Ag2SnSe2S (Cmc2_1, orthorhombic) by r2SCAN's bands fitted to HSE06's (with spin-orbit coupling) => input bandgap (HSE06+SOC) 0.90 eV
Mg4V2O9 (P-3c1, trigonal) by r2SCAN+U => magnetic moment per atom 0.0 Bohr magnetons per atom
HfTi2N(001) (C2/m, monoclinic) by r²SCAN => workfunction 4.7 eV
In3SnO6 (R-3, rhombohedral) by GGA-PBEsol => phonon-limited resistivity along the most conductive direction at 300 K 15.15 uOhm cm, electrical resistivity anisotropy ratio (max/min) 1.04, ρ_ph(77 K) from Ziman's resistivity formula 0.76 uOhm cm, phonon-limited temperature coefficient of resistivity α (300 K) 0.478 % per K, electron mean free time in the Drude model at 300 K 26.9 fs, ħω_p (PBEsol) 3.44 eV
BaLa2O4 (Fd-3m, cubic) by r²SCAN => κ_L along the highest-κ direction at 300 K (r2SCAN, BTE) 7.05 W/m·K
Th2PbC (P6_3/mmc, hexagonal), spin-orbit: if heavy by Eliashberg theory (on r2SCAN's linear response, with PBEsol's spin-orbit correction) => r2SCAN superconducting coherence length in the clean limit, including any spin-orbit correction 79 nm, relative spread of the superconducting gap over the Fermi surface (r2SCAN, with any SOC correction) 70 %, electron–phonon coupling constant times mean square phonon energy (r2SCAN, including any spin–orbit correction) 199 meV²
zircon-type YVO4 by r²SCAN => r2SCAN-BTE κ_l ∥ a at 300 K 8.04 W/m·K, phonon thermal conductivity along b at 300 K from r²SCAN Boltzmann transport calculations 8.04 W/m·K, lattice thermal conductivity along [001] at 300 K obtained by solving the BTE with r2SCAN force constants 11.30 W/m·K, phonon mean free path at which the normalized cumulative κ_L reaches 0.5 (BTE with r2SCAN, T = 300 K) 24.1 nm, κ_L (avg., isotopically pure, 300 K, r2SCAN-BTE) 9.14 W/m·K, relative weight of four-phonon processes in the scattering of heat-conducting phonons at 300 K (r2SCAN Boltzmann transport) 9.0 % [experimental value: thermal conductivity 8.9 W/(m K) (in the basal plane, 295 K, quasi-one-dimensional flash method), thermal conductivity 9.5 W/(m K) (single crystal, along c, undoped, approximate literature average)]
CuPt-ordered GaAlAs2 (R3m) by a calculation of effective masses (r2SCAN on HSE06's structure, without spin-orbit coupling) => electron density-of-states effective mass 0.09 m0, density of states effective mass of holes m_dh 1.33 m0, average hole effective mass 0.44 m0, minimum energy separation to the next conduction band for states near the CBM 1.10 eV, smallest principal value of the conduction-band effective mass tensor 0.08 m0, maximum directional electron effective mass 0.15 m0
BaMg2O3 (Immm, orthorhombic) by HSE => heat of formation -2.7 eV per atom
KNa2GdBr6 (R3, rhombohedral) by r2SCAN+rVV10, an upper bound => E_nonpolar − E_polar 78.0 meV per atom, polarization switching barrier 98.7 meV per atom
Sc4GeTe4 (C2/m) by r²SCAN => heat of formation -1.3 eV per atom
inverse Heusler Fe2CoSi (F-43m) by r²SCAN => bulk modulus B 216 GPa
Cs2Na2IrO4(001) (C2/m, monoclinic) by r²SCAN (remark: may be polar) => specific surface energy 0.5 J/m^2
Mn2Pt5Zn (P4/mmm, tetragonal) by r²SCAN => density 16.20 g/cm3, ΔE vs. competing phases 21 meV per atom, cohesive energy 5.13 eV per atom, D(E_F) 0.44 per eV per atom
Ba4Sn2Bi5 (P2/m, monoclinic) by r²SCAN => middle principal plasma frequency normalised by the highest 0.92, solar absorptance α_s (flat surface) 49 %, daylight transmittance at a film thickness of 10 nm 37 %, Q_LSP (−ε′/ε″) at 633 nm 0.04, R(633 nm) 48 %, reflectance contrast between polarisations at 633 nm 32 points
YS2 (Immm) by r²SCAN => magnetic moment per atom 0.0 Bohr magnetons per atom
Ga2GeTe (I-42d), gap: HSE06, wavelength: 589, thickness: 500 by r2SCAN with independent particles and HSE06's gap => polarization anisotropy of the absorption onset 0.08 eV, optical absorption coefficient α at 589 nm 12.89 per μm, photovoltaic efficiency limit for an absorber thickness of 500 nm 27.8 %, high-frequency dielectric constant ε_∞ in the independent-particle approximation 12.74
FeGa (P4/mmm) by r²SCAN => shear modulus 75 GPa, elastic modulus (E) 191 GPa
Sc2Zr3Ge4 (P2_1/c, monoclinic) by r²SCAN => cell volume per atom 20 Å³ per atom
Ge2Sb2S5 (P-3m1, trigonal) by r2SCAN+rVV10 => bulk modulus B 29 GPa
YRuGa3 (Pm-3m) by r²SCAN => cell volume per atom 17 Å³ per atom
Ca3PbTi4O12 (Pm, monoclinic) by HSE => calculated E_g 3.0 eV
Tm3AsS2 (Immm) by r²SCAN => cell volume per atom 21 Å³ per atom
BaAg2Zn3 (P6/mmm) by r²SCAN => bulk modulus B 58 GPa